At the r²SCAN+rVV10 level, rhombohedral KCdCl3 (potassium cadmium trichloride) (space group R-3, no. 148) shows a net moment of 0.00 μB per atom.
At the PBE level, trigonal Ni2In3 (space group P-3m1, no. 164) shows a net moment of 0.00 μB per atom.
According to r²SCAN, tetragonal K3PtH5 (space group P4/mbm, no. 127) has a net moment of 0.00 μB per atom.
According to r²SCAN, cubic HoCu4Pb (space group F-43m, no. 216) (remark: 4f moments left out) has a net moment of 0.00 μB per atom.
At the PBE level, CeB4 (space group P4/mbm) shows a net moment of 0.00 μB per atom.
According to r²SCAN, cubic NbN (niobium nitride) (space group Pm-3m, no. 221) has a net moment of 0.00 μB per atom.
According to r²SCAN+U, cubic Ni3CoO4 (space group Pm-3m, no. 221) has a net moment of 0.00 μB per atom.
At the r²SCAN level, tetragonal ThFe2P2 (space group I4/mmm, no. 139) shows a net moment of 0.00 μB per atom.
According to PBE, orthorhombic Cs2ZrSe3 (space group Cmcm, no. 63) has a net moment of 0.00 μB per atom.
According to r²SCAN+rVV10, orthorhombic TaMoTe4 (space group Pmma, no. 51) has a net moment of 0.00 μB per atom.
At the r²SCAN+D4 level, monoclinic NH3SO2 (space group C2, no. 5) shows a net moment of 0.00 μB per atom.
At the r²SCAN level, orthorhombic RbK2Pt4Tl3 (space group Cmmm, no. 65) shows a net moment of 0.00 μB per atom.
According to r²SCAN, MgMnAl (space group Imma) has a net moment of 0.00 μB per atom.
At the r²SCAN level, Mg2Rh (space group I4/mmm) shows a net moment of 0.00 μB per atom.
According to r²SCAN+U, monoclinic LiTiVO4 (space group C2/m, no. 12) has a net moment of 0.00 μB per atom.
According to r²SCAN, orthorhombic K2BeTe2 (space group Ibam, no. 72) has a net moment of 0.00 μB per atom.
At the PBE level, hexagonal LuSF (space group P6_3/mmc, no. 194) shows a net moment of 0.00 μB per atom.
At the r²SCAN+rVV10 level, cubic Tl3TaS4 (space group P-43n, no. 218) shows a net moment of 0.00 μB per atom.
At the r²SCAN level, alpha-cobalt metavanadate (remark: the magnetic order is undecided) shows a net moment of 0.00 μB per atom. Experimentally, CoV2O6 (C2/m) has a saturation moment per atom of 0.5 μB (powder, in a saturating field, 2 K, SQUID-VSM).
At the r²SCAN+rVV10 level, brucite (magnesium hydroxide) shows a net moment of 0.00 μB per atom.
At the r²SCAN+D4 level, CdI2-type titanium ditelluride shows a net moment of 0.00 μB per atom.
At the r²SCAN+rVV10 level, orthorhombic NbVO4 (space group Pnc2, no. 30) shows a net moment of 0.33 μB per atom.
At the r²SCAN+U level, monoclinic AgCoF8 (space group C2/m, no. 12) shows a net moment of 0.20 μB per atom.
According to r²SCAN, L21 Ni2VGa has a net moment of 0.00 μB per atom.